Calculated properties

Within DFT-PBEsol, Cu2CdGeS2Te2 (Fmm2) is found to have an arithmetic mean of the Voigt and Reuss shear moduli of 23.13 GPa, a Young's modulus (Voigt–Reuss–Hill average) of 61.84 GPa, an isotropic Poisson ratio (VRH) of 0.337, a speed of sound (longitudinal, polycrystalline) of 4.095 km s⁻¹, a transverse sound velocity v_t of the polycrystalline aggregate of 2.030 km s⁻¹ and a Θ_D (elastic) of 237.3 K.

Within HSE06+D3, BSe (boron monoselenide) (R-3m) is found to have an a of 3.234 Å, a cell parameter along the c axis of 21.71 Å, a density of 4.550 g cm⁻³ and an average nearest-neighbor distance of 1.881 Å.

Within DFT-PBEsol, Al5P4Sb (Imm2) is found to have a minimum optical phonon frequency ω_min at the Γ point (imaginary modes negative) of 65.70 cm⁻¹.

GeSi4C5 (I-4) was studied in DFT-r2SCAN, where its reciprocal of the direction-averaged inverse hole effective mass equals 0.455 m_0.

Within DFT-PBEsol, Ru2CuAl3 (P4/mmm) is found to have a V/N of 13.1 Å3/atom.

Sb3AlSe2S2Te2 (Cm) was studied in r2SCAN+D3(BJ)+SOC (remark: doubtful), where its m_e* equals 0.36 m_0.

Cd2Mg2STe3 (P3m1) was studied in r2SCAN+SOC, where its reciprocal of the direction-averaged inverse hole effective mass equals 0.307 m_0.

CuTaMg2 (I4/mmm) was studied in DFT-HSE06, where its near-Fermi-level density of states (DOS, window half-width ≈ 0.2 eV) equals 0.456 states/eV per atom.

BaSrO4 (Pmmm) (1 + 1 superlattice) was studied in DFT-PBEsol (remark: doubtful), where its m_e* equals 0.74 m_0.

Within B1WC, Si6GeC5 (P31m) (+1.5% shear strain between [1-100] and [0001]) is found to have a theoretical energy gap of 2.33 eV.

Within DFT-PBEsol, SnMgSe2 (R-3m) is found to have an E_form of -0.80 eV/atom.

inverse perovskite InSc3N (-1% uniaxial strain along [111]) was studied in r2SCAN+D3(BJ), where its V/N equals 17.3 Å3/atom. As measured, unstrained InSc3N (Pm-3m) has a volume of 17.60 Å³/atom (diffraction).

Ra4Ba2As3I3 (P-1) was studied in N12-SX (remark: doubtful: it includes the strain energy of another functional's geometry), where its excess enthalpy over a mechanical mixture of R-3m Ra2AsI and R-3m Ba2AsI equals 2.649 meV atom⁻¹.

Within DFT-HSE06, MgNi2Al (Fm-3m) is found to have a near-Fermi-level density of states (DOS, window half-width ≈ 0.2 eV) of 0.402 states/eV per atom and a mean Fermi velocity ⟨v_F⟩ of 8.376 10⁵ m/s.

Ti3Sn (Pm-3m) (+1.6% biaxial strain in the (001) plane) was studied in DFT-r2SCAN, where its V/N equals 18.0 Å3/atom.

Within PBEsol+D4, Cs3SeO4F (P-43m) (on the lattice of Cs3TeO4F) (remark: without LO-TO splitting) is found to have a highest Γ-point phonon frequency of 813 cm⁻¹.

Within OFR2, PtSrSi3 (I4mm) is found to have an E_form of -0.68 eV/atom.

Within PET-OMat-S (machine-learned potential), PbGa2ZnN4 (Pmm2) is found to have an arithmetic mean of the Voigt and Reuss shear moduli of 71.67 GPa, a Young's modulus (Voigt–Reuss–Hill average) of 182.0 GPa, an isotropic Poisson ratio (VRH) of 0.270, a speed of sound (longitudinal, polycrystalline) of 5.602 km s⁻¹, a transverse sound velocity v_t of the polycrystalline aggregate of 3.145 km s⁻¹ and a Θ_D (elastic) of 438.6 K.

O (oxygen) (Cmcm) was studied in PET-OMat-S+D3(BJ) (machine-learned potential) (remark: doubtful: it relaxed to a cell whose proportions differ from the given one's by over 8%), where its V/N equals 13.1 Å3/atom.

MnZrSr2O6 (Fm-3m) was studied in DFT-r2SCAN (remark: not the ground state), where its magnetization M equals 0.30 Bohr magnetons per atom.

AlGaMn (P4_2/mmc) was studied in v2-sregTM, where its near-Fermi-level density of states (DOS, window half-width ≈ 0.2 eV) equals 0.415 states/eV per atom, its spin polarization near the Fermi level equals -13.96 % and its maximum local spin moment equals 1.711 μB.

Ti2CN (P3m1) was studied in rev-vdW-DF2, where its V/N equals 9.8 Å3/atom.

Within OFR2, GaInCu2Te4 (I-42m) is found to have a V/N of 28.0 Å3/atom.

BaSrHgAs2 (Cmc21) was studied in DFT-PBEsol, where its minimum optical phonon frequency ω_min at the Γ point (imaginary modes negative) equals 48.40 cm⁻¹.

Within DFT-HSE06, TaB2 (tantalum diboride) (P6_3/mmc) is found to have an E_form of -0.75 eV/atom. Measurements on TaB2 (hexagonal, P6/mmm) find a formation enthalpy of -209.2 kJ/mol (298 K).

cubic ZrO2 (Fm-3m) was studied in DFT-HSE06, where its V/N equals 10.9 Å3/atom. In experiments on it, the volume is 10.99 Å³/atom (diffraction).

Mo3VS2Se6 (P3m1) was studied in MS-PBEl, where its maximum local spin moment equals 1.056 μB.

Within r2SCAN+SOC, Ta5Ru (P4/mmm) is found to have a V/N of 17.2 Å3/atom.

Al2Ga2Cd3ZnCa2 (C2) (+0.75% shear strain between [001] and [010]) was studied in N12, where its near-Fermi-level density of states (DOS, window half-width ≈ 0.2 eV) equals 0.318 states/eV per atom, its strain energy equals 0.124 meV atom⁻¹ and its shear stress component equals 0.258 GPa.

Mo4W3Ta (Pmmm) (+1.5% biaxial strain in the (100) plane) was studied in EAM (force field), where its strain energy equals 10.56 meV atom⁻¹ and its average of the two in-plane principal stresses (tension taken as positive) equals 6.937 GPa.

TaTi2MoP4 (Pmm2) was studied in DFT-PBEsol, where its V/N equals 14.9 Å3/atom.

BiVO4 (bismuth vanadate) (C2) was studied in DFT-HSE06, where its V/N equals 16.4 Å3/atom. Experiment gives BiVO4 (Pbcn) a volume of 13.44 Å³/atom (diffraction).